DFT results

Crystal & Symmetry & System & Functional & Remark & Result & experiment \\
\hline
C$_4$H$_{14}$Br$_2$CoN$_2$O$_6$ & No. 14 & - & r²SCAN & - & Debye temperature derived from elastic moduli 266.3 K & - \\
Ta$_2$BaSe$_2$S$_4$ & No. 8 & external pressure of 0.5 GPa & r²SCAN & - & electron effective mass m* 1.10 m_e & - \\
RhAl3 & P63/mmc & - & rSCAN & - & N(E) within ~0.2 eV of E$_F$ 0.175 states/eV per atom & - \\
NpPd2Si2 & I4/mmm & +3.6% biaxial strain in the (110) plane, other dimensions held & PBEsol+SOC & not the ground state & N(E) within ~0.2 eV of E$_F$ 1.557 states/eV per atom; largest atomic spin magnetic moment 3.216 Bohr magnetons; largest orbital moment magnitude on any atom 3.297 Bohr magnetons & - \\
CdCaOS & No. 186 & ε_[0001] = +1.5%, uniaxial & TASK & - & hole effective mass (harmonic mean over directions) 0.650 m_e & - \\
Ti$_4$SrBa$_5$O$_{14}$ & No. 38 & ε_[001] = +1%, uniaxial & r²SCAN & - & unit cell dimension a 5.634 Å; length of lattice vector b 5.635 Å; c-axis length 21.38 Å; volumetric mass density 5.821 g/cm3; mean distance to the closest neighbouring atom 2.170 Å; shortest center-to-vertex distance in the Sr coordination polyhedron 2.638 Å & - \\
Ni$_4$Mo & No. 87 & -1% (110) biaxial strain & PET-OMAD-S (machine-learned potential) & - & volume per atom 11.1 A^3/atom & unstrained Ni4Mo (I4/m): volume = 11.66 Å³/atom (diffraction) \\
Cd$_2$BeSSe$_2$ & No. 44 & - & sX-LDA & - & theoretical band gap E$_g$ 1.78 eV & - \\
diindium trisulfide (In$_2$S$_3$) & No. 11 & - & PBEsol & - & volume per atom 23.0 A^3/atom & In2S3 (R-3c): volume = 21.83 Å³/atom (diffraction) \\
Ag$_2$BaSiO$_3$Se & No. 35 & +2% (100) biaxial strain & PBEsol & doubtful: the gap is so narrow that the bands may be crossed or inverted & theoretical band gap E$_g$ 0.07 eV & - \\
HgLi$_2$GeS$_3$Se & No. 8 & - & HSE06 & - & formation energy from the elements -0.80 eV per atom & - \\
Mg$_3$BaO$_4$ & No. 65 & - & PBEsol & - & volume per atom 12.4 A^3/atom & - \\
Ca2Pt2Ga & Immm & - & PET-OMat-S (machine-learned potential) & - & formation energy from the elements -0.95 eV per atom & - \\
LiNbO3-type ZnTiO3 & R3c & - & PBEsol & - & modulus of rigidity (Hill average) 74.17 GPa; E$_{VRH}$ 197.1 GPa; single-crystal elastic constant C11 328.9 GPa; single-crystal elastic constant C12 169.8 GPa; single-crystal elastic constant C13 124.3 GPa & - \\
InNi$_2$PdSb & No. 156 & - & r²SCAN & - & N(E) within ~0.2 eV of E$_F$ 0.519 states/eV per atom & - \\
Pd$_2$Te$_3$ & No. 166 & - & rVV10 & - & volume per atom 24.8 A^3/atom & - \\
fergusonite lanthanum orthoniobate & - & shear strain of +1.5% between the [100] and [010] directions & PBEsol & doubtful & hole effective mass (harmonic mean over directions) 1.912 m_e & - \\
ZrTaBSn & No. 156 & - & PET-MAD-S 1.6 (machine-learned potential) & - & volume per atom 17.7 A^3/atom & - \\
NbCr$_2$TiO$_8$ & No. 21 & lattice fixed to that of TiV$_2$NbO$_8$ & PBEsol & - & N(E) within ~0.4 eV of E$_F$ 0.313 states/eV per atom; DOS spin polarization near E$_F$ 98.87 %; largest atomic spin magnetic moment 2.364 Bohr magnetons & - \\
Sn$_2$Si$_4$GeC & No. 6 & shear strain of +1.12% between the [001] and [010] directions & r²SCAN & - & N(E) within ~0.2 eV of E$_F$ 0.082 states/eV per atom; strain-induced change in total energy 0.442 meV atom⁻¹; shear stress 0.602 GPa & - \\
gallium sesquioxide (Ga$_2$O$_3$) & No. 62 & ε_[100] = +1.5%, uniaxial & rev-vdW-DF2 & - & hole effective mass (harmonic mean over directions) 3.296 m_e; strain-induced change in total energy 1.892 meV atom⁻¹; stress along the uniaxial loading direction (positive for tension) 3.635 GPa & - \\
Zr5Zn4Al & P4/mmm & - & PET-MAD-S 1.6 (machine-learned potential) & - & lowest ω$_{opt}$(Γ) (< 0 if imaginary) 55.76 cm-1 & - \\
rutile WO2 & P42/mnm & - & PBEsol & - & N(E) within ~0.2 eV of E$_F$ 0.289 states/eV per atom & - \\
C$_3$H$_6$N$_2$S & No. 14 & external pressure of 2 GPa & r2SCAN+D3(BJ) & - & first-shell C bond distance (max.) 1.341 Å; volumetric change -9.753 % & - \\